Calculated properties

Task: estimate the OFR2 result for Br2 Cl4 K2 Te1 in I4/mmm.
Answer: energy of formation -1.31 eV per atom

Task: estimate the DFT-HSE06 result for Cs3PoF in Pm-3m.
Answer: energy of formation -1.74 eV per atom

Task: estimate the DFT-HSE06 result for Cu1 Pt2 Zn1 in Pmmm (remark: doubtful: it includes the strain energy of another functional's geometry).
Answer: energy of formation -0.47 eV per atom

Task: estimate the MS2 result for TaCu2 in I4/mmm.
Answer: energy of formation 0.10 eV per atom

Q: What does DFT-PBEsol give for Hg3SnPb2As3Sb3 in Cm?
A: The energy of formation is 0.12 eV per atom.

Q: What does SCAN+rVV10 give for As4 B1 Ga4 N1 in Imm2 (remark: doubtful: it includes the strain energy of another functional's geometry)?
A: The energy of formation is 0.01 eV per atom.

Task: estimate the PET-OMat-S (machine-learned potential) result for Sc4NiZnAlGa in R3m.
Answer: energy of formation -0.48 eV per atom

Q: What does DFT (LDA) give for Co1 Nb1 V4 in F-43m (remark: doubtful: it includes the strain energy of another functional's geometry)?
A: The energy of formation is 0.18 eV per atom.

Task: estimate the r2SCAN-L result for As1 La2 Mg2 Sb2 in I4/mmm (remark: doubtful: it includes the strain energy of another functional's geometry).
Answer: energy of formation -0.92 eV per atom

Task: estimate the DFT-HSE06 result for Ca1 O9 Ta7 in P4/mmm.
Answer: energy of formation -2.32 eV per atom

Task: estimate the DFT-HSE06 result for CdSn2S3 in Cmcm (remark: doubtful: it includes the strain energy of another functional's geometry).
Answer: energy of formation -0.41 eV per atom

Q: What does DFT (LDA) give for Ba1 F1 In1 Si1 in P4/nmm?
A: The energy of formation is -1.75 eV per atom.

Q: What does vdW-DF-C09 give for 1T-tungsten(IV) selenide?
A: The energy of formation is -0.28 eV per atom.
Experiment gives WSe2 (P63/mmc) a formation enthalpy of -190.2 kJ/mol (298.15 K, third-law evaluation of vapour pressures at 1173-1423 K, uncertainty 10 kJ/mol, Knudsen effusion).

Task: estimate the DFT-PBEsol result for Sc2InGa2N5 in R3m.
Answer: energy of formation -0.84 eV per atom

Q: What does DFT-PBEsol give for Cr1 Cu3 Te4 in P-43m?
A: The energy of formation is -0.05 eV per atom.

Q: What does r2SCAN+SOC give for WVTe4 in Cm (remark: doubtful: it includes the strain energy of another functional's geometry)?
A: The energy of formation is -0.21 eV per atom.

Q: What does RPA@r2SCAN give for Al1 V2 in Cmcm?
A: The energy of formation is -0.18 eV per atom.

Q: What does DFT-r2SCAN give for Cd5 Sr1 in F-43m?
A: The energy of formation is -0.16 eV per atom.

Task: estimate the vdW-DF3-opt2 result for Au3 Ca2 Cd2 Pd1 in P3m1 (remark: doubtful: it includes the strain energy of another functional's geometry).
Answer: energy of formation -0.61 eV per atom

Task: estimate the DFT-r2SCAN result for Cd2 Hg2 S1 Se3 in R3m.
Answer: energy of formation -0.50 eV per atom

Q: What does WC give for ScP in Pm-3m?
A: The energy of formation is -1.03 eV per atom.
Experiment gives ScP (Fm-3m) a formation enthalpy of -343 kJ/mol (298 K, Knudsen effusion at 1767-2209 K).

Q: What does DFT-PBEsol give for CePt2Al3 in P6/mmm?
A: The energy of formation is -0.95 eV per atom.

Q: What does DFT-HSE06 give for Sr2BiSbO2S3 in P-1 (P-1 order with 80% unlike pairs)?
A: The energy of formation is -1.58 eV per atom.

Q: What does vdW-DF2 give for Hf5 Ta4 Ti1 in P4/mmm (remark: doubtful: it includes the strain energy of another functional's geometry)?
A: The energy of formation is 0.18 eV per atom.

Task: estimate the DFT-HSE06 result for Sc1 Te2 in Immm (remark: doubtful: it includes the strain energy of another functional's geometry).
Answer: energy of formation -1.14 eV per atom

Task: estimate the PET-OMat-S (machine-learned potential) result for Au2 Pd1 Ta3 Zn6 in Cmmm.
Answer: energy of formation -0.14 eV per atom

Q: What does DFT-r2SCAN give for O1 Zr3 in R32?
A: The energy of formation is -1.55 eV per atom.

Q: What does DFT-PBEsol give for Cd2 Mg2 S7 Zn3 in Cm?
A: The energy of formation is -0.92 eV per atom.

Task: estimate the rVV10 result for SnWS3Se in R3m.
Answer: energy of formation -0.37 eV per atom

Task: estimate the DFT-PBEsol result for VGe$_{2}$ (vanadium digermanide) in I4/mmm.
Answer: energy of formation -0.22 eV per atom

Q: What does DFT-PBEsol give for Bi1 O6 Pb1 Sb1 Sr1 in F-43m?
A: The energy of formation is -1.65 eV per atom.

Q: What does PET-OMat-S (machine-learned potential) give for Lu1 N3 W1 in R3c?
A: The energy of formation is -1.07 eV per atom.